Crystal, Symmetry, System, Functional, Mean atomic volume [Å³ per atom], experimental value
S6SeZn7, Imm2, "biaxial ε∥ = -1.5%, (001) plane", MACE-MPA-0 (machine-learned potential), 20.4, -
Ba3ZrSn2O9, P-3m1, -, MACE-MPA-0 (machine-learned potential), 14.9, -
CHfSiW, R3m, "ε_[1-100] = -2%, uniaxial", DFT-PBEsol, 13.9, -
AsCuH2O4, Pna21, -, DFT-PBE, 13.0, -
ordered NiGe0.5Si0.5, P21/m, P = 7.5 GPa, DFT-PBEsol, 12.0, -
B2 OsTi, -, -, DFT-PBE, 14.8, volume = 14.47 Å³/atom (diffraction)
CuInTe2, P4/mmm, -, DFT (LDA), 23.6, CuInTe2 (I-42d): volume = 29.33 Å³/atom (diffraction)
TiMoAl6, P4/mmm, -3.6% biaxial strain in the (001) plane, EAM (force field), 16.8, -
NbO5V, Cm, -, DFT-PBEsol, 13.0, -
WReTe4, P-6m2, at 6 GPa, r²SCAN+rVV10, 23.3, -
CLa3Tl, Pm-3m, -, PET-MAD-S 1.6 (machine-learned potential), 28.2, -
CoCu2Ti, P4mm, P = 1.5 GPa, PET-OMAD-S (machine-learned potential), 12.0, -